Simulation summary

* K$_{2}$AuCuSe$_{2}$ (C2/m): DFT-LDA calculated energy band gap 1.32 eV
* lead molybdate (I4$_{1}$/a), at 16 GPa: HSE calculated energy band gap 2.80 eV
* SnGeSSe$_{3}$ (P3m1): HSE06+D3 calculated energy band gap 0.53 eV
* In$_{3}$CuO (P4/mbm), on the lattice of Sc3CuO: GGA-PBEsol calculated energy band gap 0.00 eV
* SbS$_{2}$ (C2/m), started as C2/m: HSE06+D3(BJ) calculated energy band gap 1.71 eV
* Ga$_{8}$TeSe$_{4}$S$_{3}$ (P3m1): PBEsol+D3 calculated energy band gap 0.23 eV
* GeSiO4 (Cmmm): GW (G0W0 from PBEsol) calculated energy band gap 5.57 eV
* YbMnSb2 (P4/nmm), spins up-up-down-down: MS-B86bl (remark: 4f levels left out) calculated energy band gap 0.00 eV
* Ag$_{2}$HgSnS$_{4}$ (Ama2): PBE0 calculated energy band gap 1.34 eV [experiment: Ag2HgSnS4 (wurtzite-stannite, Pmn21): band gap = 1.32 eV]
* Cs2ReF6 (P-3m1), +0.75% biaxial strain in the (0001) plane: HSE calculated energy band gap 4.24 eV
* C6H4BrNO (P21/c), at 6 GPa: SCAN0 calculated energy band gap 4.65 eV
* Y$_{5}$Ti$_{3}$N$_{8}$ (R$\bar{3}$m), on the lattice of Y5Zr3N8: GGA-PBEsol calculated energy band gap 0.00 eV
* Cs$_{2}$ZrClBr$_{5}$ (I4mm): r²SCAN calculated energy band gap 3.15 eV
* AuTlCl$_{4}$ (C2/m): DFT-LDA calculated energy band gap 1.18 eV
* strontium zinc oxide (R$\bar{3}$m), +1% biaxial strain in the (10-10) plane: HSE calculated energy band gap 3.75 eV [experiment: SrZnO2 (Pnma): band gap = 3.95 eV (nanostructure, optical absorption edge)]
* TiCrAlC (P-3m1): r²SCAN calculated energy band gap 0.00 eV
* Zr2Pt2Se5Te3 (P3m1): HSE06+D3(BJ) calculated energy band gap 0.00 eV
* indium tantalate (Cmcm), -1.6% biaxial strain in the (001) plane: GGA-PBEsol calculated energy band gap 2.93 eV
* ZrMo$_{2}$SiC$_{4}$ (P3m1), +0.5% biaxial strain in the (11-20) plane: HSE calculated energy band gap 0.00 eV
* Mg$_{2}$HgZnTe$_{4}$ (R3m): HSE calculated energy band gap 1.51 eV
* SiO2 (Cc), +3% shear strain between [010] and [001]: WC calculated energy band gap 6.15 eV [experiment: unstrained SiO2 (quartz, P3121): band gap = 9.3 eV (single crystal, 298 K, indirect)]
* NiZrGeAs (P4/nmm), +2.25% shear strain between [110] and [001]: GGA-PBEsol calculated energy band gap 0.00 eV
* MgCoCl$_{3}$I (P1): GGA-PBEsol calculated energy band gap 0.81 eV
* TiPtSe$_{4}$ (P$\bar{3}$m1): GFN1-xTB (tight binding) (remark: doubtful: it relaxed to a cell whose proportions differ from the given one's by over 8%) calculated energy band gap 0.00 eV